Calculated properties

crystal & symmetry & system & lab value & method & remark & result \\
\hline
CoPd3 & Pm-3m & - & CoPd3 (alloy, Fm-3m): ordered moment = 2 μB (for Co, neutron diffuse scattering) & GGA-PBEsol & - & density of states within about 0.4 eV of the Fermi level 1.434 states/eV per atom; spin polarisation near the Fermi level -59.52 %; largest spin moment on one atom 2.031 μB; Drude plasma energy (mean over directions) 6.398 eV; resistivity times mean free path, ρλ (mean over directions) 5.774 10⁻¹⁶ Ω m²; energy of mixing from Pd and Co in the Fm-3m structure 55.55 meV/atom \\
Ti$_2$ZrHfSe$_8$ & #10 & arsenic replacing selenium (As$_{\mathrm{Se}}$) (site 3 of 4), 1-in-16 replacement & - & PBE+D3(BJ) & - & density of states within about 0.4 eV of the Fermi level 0.317 states/eV per atom \\
VMoS$_2$Se$_2$ & #187 & - & - & DFT-LDA & - & density of states within about 0.4 eV of the Fermi level 0.469 states/eV per atom; spin polarisation near the Fermi level -4.16 %; largest spin moment on one atom 0.140 μB \\
MoWTa$_2$S$_8$ & #25 & neutral interstitial oxygen (O$_{\mathrm{i}}$), supercell of 24 atoms & - & PBE+D3(BJ) & doubtful: the cell, or its vacuum, may be too small for this result & density of states within about 0.4 eV of the Fermi level 0.222 states/eV per atom \\
Ta$_6$C$_2$N & #149 & - & - & PW91 & - & density of states within about 0.4 eV of the Fermi level 0.337 states/eV per atom \\
GaB$_2$AsSb$_2$ & #156 & - & - & r²SCAN & - & density of states within about 0.4 eV of the Fermi level 0.117 states/eV per atom \\
GeSi$_2$C$_3$ & #8 & neutral silicon monovacancy (V$_{\mathrm{Si}}$) (site 3 of 4), supercell of 36 atoms & - & rSCAN & - & density of states within about 0.4 eV of the Fermi level 0.222 states/eV per atom \\
MoWN$_2$ & #194 & zirconium replacing tungsten (Zr$_{\mathrm{W}}$), 1-in-8 replacement & - & GGA-PBE & - & density of states within about 0.4 eV of the Fermi level 0.404 states/eV per atom \\